Computed values

With r2SCAN+rVV10, we obtain for zincblende InP a TO phonon frequency at Γ of 300 cm⁻¹. Measurements on it find a zone-centre TO phonon of 303.7 cm⁻¹ (bulk reference value).
Calculations on CuSCN (Pbca, #61) with r2SCAN+D4 yield a volume of 15.8 Å³ per atom. Experimentally, CuSCN (Pbca) has a volume of 16.53 Å³/atom (diffraction).
Calculations on monteponite (CdO) with RPBE (remark: the same as without the splitting, since it is a metal in RPBE) yield a maximum phonon frequency at Γ with the non-analytical term correction of 207 cm⁻¹. In experiments on it, the zone-centre LO phonon is 65.5 meV, or 528 cm⁻¹.
With rev-vdW-DF2, we obtain for C40 NbSi2 (P6222, #180) a magnetic moment of 0.00 μB per atom.
With BLYP, we obtain for rocksalt RbBr an a of 7.152 Å. Experimentally, it has a = 6.889 Å (fcc, 298 K).
With revPBE+D3, we obtain for PtSe2 (P-3m1, #164) (remark: the same as without the splitting, since it is a metal in revPBE+D3) a maximum phonon frequency at Γ with the non-analytical term correction of 220 cm⁻¹.
With B3LYP, we obtain for pyrite-type MnSe2 (Pa-3, #205) a m_spin(Mn) of 4.48 μB. Measurements on it find an ordered moment of 5 μB (pyrite, for Mn).
Calculations on BaNd2ZnO5 (I4/mcm, #140) with revPBE yield an a of 6.868 Å and a lattice constant c of 11.762 Å. Experimentally, it has a = 6.747, c = 11.537 Å.